r2SCAN run on Fe4Pt3 (R3, No. 146) finished: density of electronic states g(E) within roughly 0.2 eV on either side of the Fermi level = 0.610 states/eV per atom, spin polarization P close to the Fermi level = -53.91 %, Hill-averaged shear modulus GH = 33.49 GPa, Hill-averaged Young's modulus = 95.23 GPa, elastic constant C11 = 278.7 GPa, elastic constant C12 = 214.0 GPa
r2SCAN run on OSc4 (Cmce, No. 64) finished: density of electronic states g(E) within roughly 0.2 eV on either side of the Fermi level = 1.585 states/eV per atom
HLE17 run on L10 AuCu, -4.5% equibiaxial strain in (100), other strain components zero finished: density of electronic states g(E) within roughly 0.2 eV on either side of the Fermi level = 0.242 states/eV per atom, Fermi velocity averaged over the Fermi surface = 13.66 10⁵ m/s
HSE12s run on MnNi5 (P-62m, No. 189), -2.25% equibiaxial strain in (0001), other strain components zero finished: density of electronic states g(E) within roughly 0.2 eV on either side of the Fermi level = 0.360 states/eV per atom, spin polarization P close to the Fermi level = -33.39 %, largest local magnetic moment (spin contribution) = 4.204 Bohr magnetons
WC run on CoMo3Pt4 (Cmm2, No. 35), constrained to the Mo3Ru4Co lattice finished: density of electronic states g(E) within roughly 0.2 eV on either side of the Fermi level = 0.905 states/eV per atom
MVS run on L12 FePt3 (Pm-3m), at 7.5 GPa (remark: not the ground state) finished: density of electronic states g(E) within roughly 0.2 eV on either side of the Fermi level = 0.613 states/eV per atom, Fermi velocity averaged over the Fermi surface = 4.469 10⁵ m/s, spin polarization P close to the Fermi level = -55.38 %, largest local magnetic moment (spin contribution) = 3.476 Bohr magnetons; vs expt.: FePt3 (Pm-3m): ordered moment 3.3 μB (for Fe, in the phase with alternating ferromagnetic (110) sheets, on a bulk sample)
PBEsol run on CrMo2NNi (P4/mmm, No. 123), constrained to the Mo2CrPtN lattice finished: density of electronic states g(E) within roughly 0.2 eV on either side of the Fermi level = 1.067 states/eV per atom, spin polarization P close to the Fermi level = 3.12 %, largest local magnetic moment (spin contribution) = 0.829 Bohr magnetons, magnetocrystalline anisotropy energy (positive for an easy axis) = -0.045 meV/atom, Ku = -0.567 MJ/m³, orbital moment m_orb of the most strongly magnetic element = -0.012 Bohr magnetons
PBEsol run on AgAl3Cu3 (R3m, No. 160) finished: density of electronic states g(E) within roughly 0.2 eV on either side of the Fermi level = 0.336 states/eV per atom
r2SCAN run on Cr4Mo5Nb (P4/mmm, No. 123) finished: density of electronic states g(E) within roughly 0.2 eV on either side of the Fermi level = 0.676 states/eV per atom
BEEF-vdW run on WCl3 (Pm-3m) (remark: doubtful: a missing or small moment may come from starting with too little spin, or none) finished: density of electronic states g(E) within roughly 0.2 eV on either side of the Fermi level = 1.123 states/eV per atom, Fermi velocity averaged over the Fermi surface = 3.851 10⁵ m/s
LDA run on CCoPdY2 (P4/mmm, No. 123), under biaxial strain of -1% in the (001) plane finished: density of electronic states g(E) within roughly 0.2 eV on either side of the Fermi level = 0.485 states/eV per atom
rVV10 run on W2NbS6 (P-6m2) finished: density of electronic states g(E) within roughly 0.2 eV on either side of the Fermi level = 0.328 states/eV per atom
r2SCAN run on AsGa2In2N3 (R3m, No. 160) finished: density of electronic states g(E) within roughly 0.2 eV on either side of the Fermi level = 0.063 states/eV per atom
r2SCAN run on LaNaO6Ru2 (P4/mmm, No. 123) finished: density of electronic states g(E) within roughly 0.2 eV on either side of the Fermi level = 0.193 states/eV per atom, spin polarization P close to the Fermi level = -80.23 %, largest local magnetic moment (spin contribution) = 1.402 Bohr magnetons
WC run on CaPdP (P63/mmc), -2% biaxial strain in the (10-10) plane finished: density of electronic states g(E) within roughly 0.2 eV on either side of the Fermi level = 0.636 states/eV per atom
rev-vdW-DF2 run on Lu4S2SiSn (I-4m2, No. 119) finished: density of electronic states g(E) within roughly 0.2 eV on either side of the Fermi level = 0.228 states/eV per atom
r2SCAN run on Fe2Sn2Y (I4/mmm, No. 139), constrained to the YPd2Sn2 lattice finished: density of electronic states g(E) within roughly 0.2 eV on either side of the Fermi level = 0.715 states/eV per atom, spin polarization P close to the Fermi level = -55.57 %, largest local magnetic moment (spin contribution) = 2.916 Bohr magnetons
r2SCAN run on Mo3Pt2 (P63/mmc, No. 194) finished: density of electronic states g(E) within roughly 0.2 eV on either side of the Fermi level = 1.165 states/eV per atom
TPSS run on Co2ZrSi2 (I4/mmm) finished: density of electronic states g(E) within roughly 0.2 eV on either side of the Fermi level = 0.497 states/eV per atom
r2SCAN run on CoZn (Pmmn, No. 59) finished: density of electronic states g(E) within roughly 0.2 eV on either side of the Fermi level = 0.682 states/eV per atom, Fermi velocity averaged over the Fermi surface = 3.389 10⁵ m/s, spin polarization P close to the Fermi level = -59.18 %, largest local magnetic moment (spin contribution) = 1.717 Bohr magnetons
r2SCAN+rVV10 run on Al4Cu5Pt (P3m1, No. 156) (remark: doubtful) finished: density of electronic states g(E) within roughly 0.2 eV on either side of the Fermi level = 0.367 states/eV per atom
optPBE-vdW run on Rh2MnSe6 (C2/m) finished: density of electronic states g(E) within roughly 0.2 eV on either side of the Fermi level = 0.435 states/eV per atom, spin polarization P close to the Fermi level = -39.89 %, largest local magnetic moment (spin contribution) = 1.769 Bohr magnetons
LDA run on GeIr2Mn (Fm-3m, No. 225) finished: density of electronic states g(E) within roughly 0.2 eV on either side of the Fermi level = 0.701 states/eV per atom, Fermi velocity averaged over the Fermi surface = 3.000 10⁵ m/s, spin polarization P close to the Fermi level = -1.05 %, largest local magnetic moment (spin contribution) = 3.551 Bohr magnetons
HSE06 run on AuBaMg (P-62m, No. 189) (remark: doubtful: the cells may differ in a second way, such as a distortion that only some of them made, so their differences needn't come from the stated change) finished: density of electronic states g(E) within roughly 0.2 eV on either side of the Fermi level = 0.630 states/eV per atom